r2SCAN+D3(BJ) gives a W-on-Bi substitution (site 2 of 2) in monoclinic BaBiO₃ in C2/m (1 in 6) a substitution energy of -5.39 eV. SG4 predicts that the (110) surface plane of monoclinic Pd₂AuSn₄ in C2/m (7.5 Å film) has a work function of 4.18 eV. TM gives the (10-10) surface plane of hexagonal Mg₅Cu in P-62m (18.4 Å film) a density of states within about 0.2 eV of the Fermi level of 0.390 states/eV per atom. HISS gives the (110) surface plane of tetragonal AuAgIn in I4mm (9.0 Å film) a calculated band gap of 0.00 eV. DFT (r2SCAN) predicts that a neutral Pd vacancy (site 2 of 5) in tetragonal Mg₃Pd₁₂Al in P4/mmm (32-atom cell, from the pure elements) has a defect formation energy of 1.04 eV. DFT (r2SCAN) predicts that the (110) surface plane of tetragonal Hf₅CoZn₄ in P4/mmm (4.6 Å film) has a density of states within about 0.2 eV of the Fermi level of 0.986 states/eV per atom. HISS gives the (100) surface plane of monoclinic VAlO₃ in P2₁/m (19.6 Å film) (remark: not the ground state) a net moment of 0.40 μB per atom. r2SCAN-L predicts that hexagonal CaRu₆P₄ in P-6m2 (remark: doubtful: the average over energy may be far from the value at the Fermi level itself, and can even change the other way) has a density of states within about 0.4 eV of the Fermi level of 0.586 states/eV per atom. r2SCAN+D3(BJ)-ATM predicts that hexagonal CaMg₆Zn₆ in P6/mmm has a calculated band gap of 0.00 eV. DFT (PBEsol) gives a N-on-O substitution in monoclinic Rb₂PuO₂Cl₄ in C2/m (25% N) a calculated widest gap near the Fermi level of 0.373 eV and a calculated gap between filled and empty levels of 0.000 eV. r2SCAN+D3(BJ) gives tetragonal MgLa₂Y in P4mm an energy of formation of -0.04 eV per atom. DFT (r2SCAN) predicts that tetragonal TiPd₂ in I4/mmm has a volume of 15.3 Å³ per atom. HISS predicts that the (010) surface of AgAlS2 in Pna21 (15.7 Å film) has a calculated smallest direct gap of 3.758 eV. Experiment gives bulk AgAlS2 (I-42d) a band gap of 3.13 eV (single crystal, room-temperature gap). DFT (LDA) gives the (0001) surface of Ag4CuS2 in R-3m (14.2 Å film) (remark: doubtful: it includes the strain energy of another functional's geometry) a surface energy of 0.34 J/m². OFR2 gives the (0001) surface plane of trigonal Ta₂MoCo₉ in P-3m1 (18.6 Å film) a work function of 4.98 eV. DFT (r2SCAN) gives orthorhombic PbCd₃Se₂Te₂ in Amm2 a volume of 32.7 Å³ per atom. DFT (r2SCAN) predicts that Y substituting for Mo in A15 Mo3Ge in Pm-3n (1 in 24) has a lattice constant a of 4.964 Å, a mean distance from the doped site to its 14 nearest neighbours of 2.931 Å and a change in volume per atom of 1.820 %. TASK gives tetragonal MnGa₂ in P4/mmm a density of states within about 0.4 eV of the Fermi level of 0.423 states/eV per atom, a spin polarisation near the Fermi level of -17.76 % and a largest spin moment on one atom of 3.280 μB. DFT (r2SCAN) predicts that a Bi-on-Zn substitution in B4 ZnO (1 in 24) has a lattice constant a of 3.265 Å, a lattice constant c of 5.266 Å, a mean distance from the doped site to its 4 nearest neighbours of 2.232 Å and a change in volume per atom of 2.928 %. vdW-DF2 gives K2S2O5 in P21/m a calculated smallest direct gap of 3.522 eV. PBE0 gives triclinic Pb₃Sn₃Se₂Te₄ in P-1 a calculated widest gap near the Fermi level of 1.015 eV and a calculated gap between filled and empty levels of 1.015 eV. SCAN gives In5GaTeSe5 in Cm a mean electron mass of 0.12 electron masses. hybrid DFT (HSE06) gives orthorhombic Y₂Se₃ in Fddd a volume of 29.1 Å³ per atom. optB88-vdW predicts that the (11-20) surface plane of rhombohedral Pt₂NiCu₅ in R3m (5.3 Å film) has a work function of 4.79 eV. hybrid DFT (HSE06) gives KRhSeS in C2/m an energy of formation of -0.94 eV per atom. DFT (r2SCAN) gives neutral Cu on the Ni site (site 2 of 3) in rhombohedral Ni₅Cu₃ in R-3m (32-atom cell) a mean outward shift of the defect site's first shell of neighbours of 0.011 Å and a largest shift of a host atom of 0.020 Å. hybrid DFT (HSE06) predicts that Mo substituting for V in ZrV2B2 in I4/mmm (1 in 10) has a substitution energy of 0.18 eV. DFT (PBEsol) predicts that a slab cut parallel to the (110) plane of Sc₂FePt (about 11 Å thick, with Co for the outermost Fe) has a mean distance to the nearest neighbour of 2.636 Å, a height between the outermost atoms of 9.040 Å and a distance from a replaced site to the nearest atom of the rest of the film of 2.482 Å. MACE-MPA-0 (machine-learned potential) predicts that the (110) surface plane of cubic ordered CoGa₀.₅Al₀.₅ in Fm-3m (6.0 Å film) has a surface energy of 1.78 J/m². DFT (r2SCAN) predicts that an isolated sheet of orthorhombic CrSeI in Pmmn (1 layer) has a net moment of 1.00 μB per atom. r2SCAN+SOC predicts that a neutral As vacancy (next to 4 Ga) in Ga5Al3N6As2 in P3m1 (48-atom cell) has a density of states within about 0.4 eV of the Fermi level of 0.079 states/eV per atom. MS-PBEl predicts that monoclinic FePd₂Ni₆ in C2/m has a net moment of 0.91 μB per atom.